- alpha-LiGaO2, +2.4% strain applied along the [11-20] axis: GW (G0W0@PBE) calculated smallest direct gap 6.036 eV [experiment: unstrained LiGaO2 (Pna21): band gap = 5.6 eV (powder, optical band gap)]
- RhPt (R-3m), +0.8% (0001) biaxial strain: DFT (PBEsol) a-axis lattice constant 2.750 Å, c 13.19 Å, crystallographic density Dx 17.18 g cm⁻³, average nearest-neighbor distance 2.712 Å, shortest Rh–neighbor distance in the first coordination shell 2.712 Å, first-shell Rh bond distance (max.) 2.750 Å
- Pb3C2Ge (I-4m2): PET-MAD-S 1.6 (machine-learned potential) C44 11.93 GPa
- ordered Al0.2Sc0.8N (R-3m): PET-OMat-S (machine-learned potential) G_VRH 139.3 GPa, VRH Young's modulus 338.9 GPa, C11 397.3 GPa, C12 111.8 GPa, C13 85.89 GPa, C33 432.1 GPa
- HgIn (R-3m), -1.5% (0001) biaxial strain: DFT (PBE) calculated energy gap 0.00 eV [experiment: unstrained HgIn (R-3m): band gap = 0 eV (a metal, no gap)]
- Li4AuCuSb2 (R3m), +1% (0001) biaxial strain: DFT (PBEsol) atomic volume 16.5 Å^3/atom
- ScGa2AlO6 (R3): DFT (PBE) atomic volume 10.2 Å^3/atom
- zinc-blende ZnS (F-43m): r2SCAN meta-GGA (remark: without LO-TO splitting) maximum zone-center phonon frequency (no LO-TO splitting) 276 1/cm [experiment: highest zone-centre phonon = 277.5 cm⁻¹ (16 K, Raman scattering)]
- MnGe (P213): PET-OMat-S (machine-learned potential) atomic volume 13.7 Å^3/atom
- CuAlCl4 (P2/m), -1.2% uniaxial strain along [100]: PBE+D3(BJ) strain energy Es 0.358 meV/atom, uniaxial stress (tension positive) -0.312 GPa
- MgCuO2 (P4mm), at 16 GPa: rev-vdW-DF2 atomic volume 9.7 Å^3/atom
- NbRu3O8 (Cmmm), [100] axis strained by -4.5%, remaining dimensions unchanged: DFT (PBE) electronic density of states near the Fermi level (within about 0.4 eV) 0.504 states/eV per atom, uniaxial stress (tension positive) -26.86 GPa
- Sb4S3SeTe2, sheet, +2.4% uniaxial strain in its plane, at right angles to a shortest lattice vector: HSE06@PBE calculated energy gap 0.97 eV
- cubic perovskite BaZrO3, +1.6% strain applied along the [111] axis: PET-OMAD-S (machine-learned potential) atomic volume 14.7 Å^3/atom [experiment: unstrained BaZrO3 (Pm-3m): volume = 14.73 Å³/atom (diffraction)]
- PbSn3S4 (R-3m): TPSS calculated energy gap 0.00 eV
- TiSn3Se8 (P-3m1), +2% strain applied along the [1-100] axis: PBE+D3(BJ) mean transverse normal strain -0.642 %
- AlN, [0001] axis strained by +2%, remaining dimensions unchanged: PBE0 calculated smallest direct gap 6.162 eV [experiment: unstrained AlN (2H, P63mc): band gap = 6.2 eV (300 K)]
- Ir11Ni (P-6m2): DFT (PBE) atomic volume 14.3 Å^3/atom
- AlB2-type TiB2: SCAN atomic volume 8.5 Å^3/atom [experiment: volume = 8.55 Å³/atom (diffraction)]
- Ge3Si3N8 (C2), -3% uniaxial strain along [001], other dimensions held: DFT (PBEsol) me* 0.46 m0
- InPO4 (P3_121): HSE06@PBE calculated energy gap 5.05 eV [experiment: InPO4 (orthorhombic, Cmcm): band gap = 4.5 eV]
- GeSe, sheet: PET-OMat-S (machine-learned potential) frequency of the lowest Γ-point optical mode (negative values denote imaginary frequencies) 69.12 1/cm
- MnAu2 (I4/mmm): r2SCAN meta-GGA electronic density of states near the Fermi level (within about 0.2 eV) 0.314 states/eV per atom, mean magnitude of the group velocity on the Fermi surface 8.710 10⁵ m/s, spin polarization near EF -12.94 %, maximum local spin moment 4.152 Bohr magnetons [experiment: ordered moment = 3 μB (CaC2 type, for Mn)]
- Ga2Al2P3As (Pm), +1.2% (100) biaxial strain: PBE+D3(BJ) (remark: doubtful) me* 0.39 m0